Computed values

At the B3LYP level, rock salt AgCl (space group Fm-3m, No. 225) (under biaxial strain of +1.6% in the (111) plane) shows a computed minimum direct energy gap of 4.849 eV. Experimentally, unstrained AgCl (Fm-3m) has a smallest direct gap of 5.1 eV (roughly, at an unstated temperature, from the absorption edge).

According to SevenNet-l3i5 (machine-learned potential), MgCu$_2$ (space group Fd-3m, No. 227) (under an applied pressure of 15 GPa) (remark: without LO-TO splitting) has a top zone-centre optical mode of 393 cm^-1.

At the HSE06@PBE level, Se$_3$Cl$_2$ (space group P2$_1$/c, No. 14) shows a computed band gap of 2.36 eV.

According to DFT-PBEsol, Zr$_2$V$_3$N$_5$ (space group R-3m, No. 166) (remark: doubtful: it includes the strain energy of another functional's geometry) has an E$_{form}$ of -1.37 eV atom⁻¹.

At the r2SCAN+rVV10 level, L12 TiNi$_3$ (remark: doubtful: the average over energy may be far from the value at the Fermi level itself, and can even change the other way) shows a density of states N(E) averaged over approximately E$_F$ ± 0.2 eV of 0.395 states/eV per atom and an average Fermi velocity of 2.171 10⁵ m/s.

According to DFT-r2SCAN, TiCu (space group Pm-3m, No. 221) (in the ScCu lattice) has a G$_{VRH}$ of 31.49 GPa, a Hill Young's modulus E$_H$ of 80.11 GPa, an elastic stiffness constant C$_{11}$ of 83.48 GPa, an elastic stiffness constant C$_{12}$ of 46.14 GPa, an elastic stiffness constant C$_{44}$ of 44.70 GPa and a highest spin magnetic moment among all atomic sites of 0.769 μB. As measured, unstrained TiCu (amorphous) has a Young's modulus of 98.1 GPa.

At the DFT-r2SCAN level, MgCd$_3$O$_4$ (space group Amm2, No. 38) shows a computed minimum direct energy gap of 0.720 eV.

At the DFT-PBE level, BaGaGeH (space group P3m1) (on the lattice of SrGaGeH) shows an elastic stiffness constant C$_{33}$ of 77.52 GPa, an elastic stiffness constant C$_{44}$ of 49.31 GPa, a VRH Poisson's ratio of 0.222, a polycrystalline longitudinal sound velocity of 4.575 km s⁻¹, a polycrystalline transverse sound velocity of 2.735 km s⁻¹ and a Debye temperature from elastic constants of 331.7 K.

According to SevenNet-0 (machine-learned potential), YCd2InO5 (space group P63/mmc) has an elastic stiffness constant C$_{44}$ of 28.27 GPa, a VRH Poisson's ratio of 0.373, a polycrystalline longitudinal sound velocity of 5.178 km s⁻¹, a polycrystalline transverse sound velocity of 2.330 km s⁻¹ and a Debye temperature from elastic constants of 312.3 K.

At the PET-OMat-S (machine-learned potential) level, CrCuInAl (space group P4mm) (remark: not the ground state) shows an elastic stiffness constant C$_{44}$ of 60.91 GPa, a VRH Poisson's ratio of 0.287, a polycrystalline longitudinal sound velocity of 4.820 km s⁻¹, a polycrystalline transverse sound velocity of 2.634 km s⁻¹ and a Debye temperature from elastic constants of 351.5 K.

At the CHGNet 0.3.0 (machine-learned potential) level, GaI3O9 (space group P63) (+2.4% biaxial strain in the (0001) plane) shows a V/N of 15.4 Å3/atom. In the lab, unstrained GaI3O9 (P63) shows a volume of 14.56 Å³/atom (290 K, diffraction).

According to MACE-MPA-0 (machine-learned potential), Ba$_2$MnCoO$_6$ (space group P4/mmm, No. 123) has an elastic stiffness constant C$_{44}$ of 72.66 GPa.

At the AM05 level, CaBi$_2$SnO$_6$ (space group R-3, No. 148) (under biaxial strain of +0.75% in the (0001) plane) shows a ΔE vs. the undeformed cell of 0.899 meV per atom and an avg. in-plane stress (+ = tension) of 1.508 GPa.

At the MACE-MPA-0 (machine-learned potential) level, Ag$_5$PS$_4$ (space group Cmc2$_1$, No. 36) shows a bulk modulus B of 16 GPa.

At the RPBE level, a two-dimensional crystal of CaPb$_3$I$_8$ (biaxially strained in plane by +3%) shows a valence band maximum below the vacuum level of 6.64 eV.

At the DFT-PBE level, RuCo$_2$NiSi$_8$ (space group Cmmm, No. 65) (under an applied pressure of 10 GPa) shows a density of states N(E) averaged over approximately E$_F$ ± 0.4 eV of 0.304 states/eV per atom.